First-principles data

According to PBEsol, Cs4SnTeS3 (space group R3m, rhombohedral) has a lattice parameter along the a axis of 9.884 Å, a c lattice constant of 12.76 Å, a mass per unit volume of 4.033 g/cm3 and an average nearest-neighbor distance of 2.965 Å.
According to LDA, Li8SnO6 (space group P63cm) has a min. optical phonon freq. at Γ (imag. as negative) of 96.36 cm⁻¹.
According to PBEsol, VTa2C3 (space group P-3m1, trigonal) has a density of electronic states g(E) within roughly 0.4 eV on either side of the Fermi level of 0.391 states/eV per atom.
At the PBEsol level, ordered Cd0.5Zn0.5Se (space group P-4m2, tetragonal) shows a ΔH_f of -0.60 eV per atom.
According to PBE+D3(BJ), InS (indium(II) sulfide) (space group P6_3/mmc, hexagonal) has a volume of 26.1 A^3/atom. Measurements on InS (Pnnm) find a volume of 23.29 Å³/atom (diffraction).
At the MACE-MPA-0 (machine-learned potential) level, Ga2NAs (space group Cm, monoclinic) (+1% biaxial strain in the (001) plane) shows a strain-induced change in total energy of 0.996 meV per atom and an average in-plane stress (tensile positive) of 0.923 GPa.
At the PBEsol+D4 level, t-tellurium (-3% uniaxial strain along [1-100]) shows a strain-induced change in total energy of 3.342 meV per atom and a uniaxial stress (tension positive) of -1.164 GPa.
At the PBE+D3(BJ) level, BiSbTe3 (space group R3m, rhombohedral) (+1.5% uniaxial strain along [1-100]) shows a volume of 32.7 A^3/atom.